Computed values

* gold (Au), biaxially strained by -0.75% in the (111) plane: DFT (r2SCAN) calculated band gap 0.00 eV [measured: unstrained Au (Fm-3m): band gap 0 eV (a metal, no gap)]
* monoclinic Cs6RbKHg4P4 (Cm): PET-OMAD-S (machine-learned potential) (remark: doubtful: it relaxed to a cell whose proportions differ from the given one's by over 8%) formation energy -0.23 eV per atom
* Ti2Co3Ge (P63/mmc): WC density of states within about 0.4 eV of the Fermi level 1.146 states/eV per atom
* orthorhombic Al5Zn (Pmma): HSE12s density of states within about 0.4 eV of the Fermi level 0.349 states/eV per atom
* orthorhombic NbPd2 (Immm), biaxially strained by +1.2% in the (001) plane: hybrid DFT (HSE06) volume 15.7 Å³ per atom
* Sn2PtS6, sheet: MACE-MPA-0 (machine-learned potential) lowest optical phonon at the zone centre (negative if imaginary) 47.80 cm⁻¹
* tetragonal SrIr2Si2 (I4/mmm), +1.5% [100] uniaxial strain: PET-OMAD-S (machine-learned potential) volume 17.6 Å³ per atom
* MnPtNi2N (P4/mmm), spins parallel: hybrid DFT (HSE06) net magnetic moment 1.09 μB per atom
* Ga3In2 (R-3m): BLYP (remark: doubtful: it includes the strain energy of another functional's geometry) formation energy 0.14 eV per atom
* C8H10N2O6 (P1), +2.4% uniaxial strain along [100]: M11 calculated smallest direct gap 9.928 eV
* PtAu5 (P-62m), -3% uniaxial strain along [1-100]: SOGGA density of states within about 0.2 eV of the Fermi level 0.338 states/eV per atom
* tetragonal Fe5Co2Ni (I4/mmm), biaxially strained by -2% in the (001) plane: DFT (r2SCAN) lattice constant a 5.570 Å, lattice constant c 5.820 Å, density 8.383 g/cm³, mean distance to the nearest neighbour 2.448 Å, shortest distance from Ni to its first shell of neighbours 2.448 Å, longest distance from Ni to its first shell of neighbours 2.448 Å
* TiAlTa2O8 (I-4): SevenNet-l3i5 (machine-learned potential) (remark: without LO-TO splitting) highest zone-center phonon frequency 729 cm⁻¹
* tetragonal W2RuPt9 (P4/mmm): DFT (r2SCAN) formation energy -0.05 eV per atom
* hexagonal VMnGaC (P63mc): PBEsol+DMFT largest lasting moment of a d shell in the paramagnet 1.075 μB, largest instantaneous moment of a d shell 2.164 μB, mass enhancement of the quasiparticles 1.976
* LiIn3P2Te2 (P-4m2): DFT-PBEsol mean electron effective mass 0.09 electron masses